First-principles data

compound & space group & method & remark & formation energy from the elements [eV atom⁻¹] & measured \\
\hline
ZnSc$_{2}$Si & P4/mmm, no. 123 & PBE & - & -0.47 & - \\
hawleyite (CdS) & - & PBEsol & - & -0.62 & formation enthalpy -147.6 kJ/mol (powder, 298 K, oxide melt drop solution calorimetry) \\
Pb$_{3}$CaSr$_{2}$O$_{9}$ & Cmmm, no. 65 & SevenNet-0 (machine-learned potential) & - & -1.61 & - \\
Y$_{2}$BeP$_{2}$S & P$\bar{6}$m2, no. 187 & r2SCAN & - & -1.26 & - \\
PbSi4C5 & R3m & PET-OMat-S (machine-learned potential) & - & 0.25 & - \\
Ga$_{3}$N$_{2}$As & P3m1, no. 156 & PBE+SOC & doubtful: it includes the strain energy of another functional's geometry & -0.22 & - \\
WSe3 & P4/nmm & r2SCAN & - & 0.12 & - \\
In$_{3}$N$_{2}$Sb & I$\bar{4}$m2, no. 119 & WC & - & 0.10 & - \\
WZrAg$_{2}$S$_{6}$ & R3, no. 146 & PBE & - & -0.50 & - \\
Ge$_{2}$SnTiO$_{6}$ & R3m, no. 160 & PBE & - & -1.77 & - \\
PdTa & P4/nmm, no. 129 & PET-OMAD-S (machine-learned potential) & - & -0.37 & - \\
RuZrSr$_{2}$O$_{6}$ & Pmna, no. 53 & PBE & - & -2.50 & - \\